DD-RSH-CAM gives PtSeO4 (Cmcm) a calculated minimum direct band gap of 2.140 eV. PET-OMat-S+D3(BJ) (machine-learned potential) predicts that CH6BF4N3 (R3m) has a frequency of the lowest Γ-point optical mode (negative values denote imaginary frequencies) of 75.50 cm-1. GGA-PBEsol gives CrV2MoO6 (R3) (-1.6% biaxial strain in the (0001) plane) an ε⊥ (normal to the (0001) plane) of 1.504 %. HSE gives Ta (Cccm) an average volume per atom of 18.5 Å³/atom. In experiments on Ta (P-421m), the volume is 18.41 Å³/atom (diffraction). LDA (VWN) gives yttrium(III) oxide (R-3c) a calculated minimum direct band gap of 4.463 eV. Experiment gives Y2O3 (bixbyite, Ia-3) a band gap of 5.5 eV. MS-PBEl gives WMoCo3Al3 (Pmm2) a calculated energy gap of 0.00 eV. GGA-PBEsol predicts that Li2SiS2Se (Imm2) has a directionally averaged hole effective mass (harmonic mean) of 1.249 m0. GGA-PBEsol predicts that the palladium nickel selenide Pd9Ni2Se (P4/mmm) (remark: doubtful) has a magnetic moment of 0.28 Bohr magnetons per atom. r²SCAN predicts that intermetallic Ca3Y (Cmmm) (pressurized to 4 GPa) has a d_max from Ca to its first coordination shell of 4.221 Å and a dilatation ΔV/V of -14.04 %. GGA-PBEsol gives Mg2Hg3Te5 (I-4m2) a B0 of 39 GPa. PET-OMAD-S (machine-learned potential) predicts that the potassium yttrium bismuth sulfide K2YBiS4 (P2/m) has an average volume per atom of 25.8 Å³/atom. GGA-PBEsol gives hexaindium heptasulfide (P21/m) (remark: doubtful: the gap is so narrow that the bands may be crossed or inverted) a calculated energy gap of 0.05 eV. Experiment gives it a band gap of 0.75 eV (intrinsic dark conductivity). SevenNet-0+D3(BJ) (machine-learned potential) predicts that AgAlSe2O8 (C2/m) (pressurized to 4 GPa) has an average volume per atom of 12.0 Å³/atom. GGA-PBEsol gives the thallium tin selenide Tl4SnSe8 (R3m) (uniaxial strain ∥ [0001]: -1.5%) an average volume per atom of 28.5 Å³/atom. GGA-PBEsol predicts that the yttrium zirconium nitride Y4ZrN5 (I4/m) has a frequency of the lowest Γ-point optical mode (negative values denote imaginary frequencies) of 114.2 cm-1. GGA-PBEsol predicts that Fe5CoPt4 (Cmmm) has an E_form of -0.16 eV atom⁻¹.